cubic BaCuSi (space group P2_13) by r2SCAN+rVV10 => heat of formation -0.4 eV per atom
Hf9PdZn3Pb (space group P63/mmc) by r2SCAN+rVV10 => heat of formation -0.1 eV per atom
Zn2In2S5 (space group P-3m1) by r2SCAN+rVV10 => heat of formation -0.7 eV per atom
rhombohedral Y2Cu2O2(OH)SeS (space group R3m) by r2SCAN+D4 => heat of formation -2.1 eV per atom
YBi3O6 (space group R-3) by r²SCAN => heat of formation -1.9 eV per atom
orthorhombic CoGa3 (space group Cmmm) by r²SCAN => heat of formation -0.2 eV per atom [measured: CoGa3 (P42/mnm): formation enthalpy = -118 kJ/mol (give or take 0.023, by high-temperature direct synthesis calorimetry)]
monoclinic CsV6Sn2Sb4 (space group C2/m) by r2SCAN+rVV10 => heat of formation -0.2 eV per atom
Na6Cu7O14 (space group C2/m) by r²SCAN => heat of formation -1.1 eV per atom
orthorhombic PtSnTe (space group Pbca) by BEEF-vdW => heat of formation -0.5 eV per atom
tetragonal Ba3AlTe4Br (space group I4/mcm) by r2SCAN+rVV10 => heat of formation -1.8 eV per atom
hexagonal Ba2AgAsSe (space group P6_3/mmc) by r2SCAN+rVV10 => heat of formation -1.5 eV per atom
hexagonal K5LiCa3Ge6As12 (space group P-62m) by r²SCAN => heat of formation -0.4 eV per atom